Simulation summary

SrLaBi [I4/mmm]
functional: r2SCAN meta-GGA
remark: the magnetic order is undecided
maximum on-site magnetic moment: 0.39 Bohr magnetons
μ<sub>0M</sub>: 0.07 T
spin polarization ratio at the Fermi energy (absolute value): 28 %
E(lowest non-FM order) − E(FM): 0.0 meV per magnetic atom

Gd2Ti2O5S2 [I4/mmm]
functional: r2SCAN meta-GGA
maximum on-site magnetic moment: 6.91 Bohr magnetons
μ<sub>0M</sub>: 0.00 T
E(lowest non-FM order) − E(FM): -2 meV per magnetic atom

NiSnF<sub>4</sub> [C2/c]
functional: r²SCAN+U
maximum on-site magnetic moment: 1.75 Bohr magnetons
μ<sub>0M</sub>: 0.00 T
E(lowest non-FM order) − E(FM): -12 meV per magnetic atom

Ti4Zn3Al [Pmmm]
functional: r2SCAN meta-GGA
maximum on-site magnetic moment: 0.81 Bohr magnetons
μ<sub>0M</sub>: 0.00 T
spin polarization ratio at the Fermi energy (absolute value): 0.00 %
E(lowest non-FM order) − E(FM): -7 meV per magnetic atom

Co<sub>4</sub>Ga<sub>3</sub>Ge [R3]
functional: r2SCAN meta-GGA
maximum on-site magnetic moment: 0.98 Bohr magnetons
μ<sub>0M</sub>: 0.38 T
spin polarization ratio at the Fermi energy (absolute value): 72 %
E(lowest non-FM order) − E(FM): 21 meV per magnetic atom

HoCo₂Ge₂ [I4/mmm]
functional: r2SCAN meta-GGA
remark: 4f moments left out
maximum on-site magnetic moment: 0.90 Bohr magnetons
μ<sub>0M</sub>: 0.00 T
spin polarization ratio at the Fermi energy (absolute value): 0.00 %
E(lowest non-FM order) − E(FM): -27 meV per magnetic atom
expt.: saturation moment per atom 1.78 μB (in a saturating field, along c, 1.85 K, SQUID magnetization isotherm up to 70 kOe)

AlCrO3 [R-3]
functional: r2SCAN meta-GGA
maximum on-site magnetic moment: 2.38 Bohr magnetons
μ<sub>0M</sub>: 0.00 T
E(lowest non-FM order) − E(FM): -97 meV per magnetic atom

LaCoPO [P4/nmm]
functional: r2SCAN meta-GGA
remark: the magnetic order is undecided
maximum on-site magnetic moment: 0.63 Bohr magnetons
μ<sub>0M</sub>: 0.10 T
spin polarization ratio at the Fermi energy (absolute value): 35 %
E(lowest non-FM order) − E(FM): 0.0 meV per magnetic atom
expt.: ordered moment 0.295 μB (powder, for Co, dc magnetisation in the ferromagnetic phase), net moment 0.0825 μB/atom (at 2 K, from Arrott plots of the magnetisation, on a powder)

YTaGe [P4/nmm]
functional: r2SCAN meta-GGA
maximum on-site magnetic moment: 0.22 Bohr magnetons
μ<sub>0M</sub>: 0.12 T
spin polarization ratio at the Fermi energy (absolute value): 31 %
E(lowest non-FM order) − E(FM): 10 meV per magnetic atom

Fe<sub>3</sub>Ni [Cmmm]
functional: r2SCAN meta-GGA
maximum on-site magnetic moment: 2.86 Bohr magnetons
μ<sub>0M</sub>: 2.24 T
spin polarization ratio at the Fermi energy (absolute value): 63 %
E(lowest non-FM order) − E(FM): 42 meV per magnetic atom

Rb<sub>2</sub>CoCl<sub>5</sub> [P4/mmm]
functional: r²SCAN+U
maximum on-site magnetic moment: 2.12 Bohr magnetons
μ<sub>0M</sub>: 0.00 T
E(lowest non-FM order) − E(FM): -54 meV per magnetic atom

YCo<sub>2</sub>In [Pmma]
functional: r2SCAN meta-GGA
remark: the magnetic order is undecided
maximum on-site magnetic moment: 1.92 Bohr magnetons
μ<sub>0M</sub>: 0.00 T
spin polarization ratio at the Fermi energy (absolute value): 0.00 %
E(lowest non-FM order) − E(FM): -2 meV per magnetic atom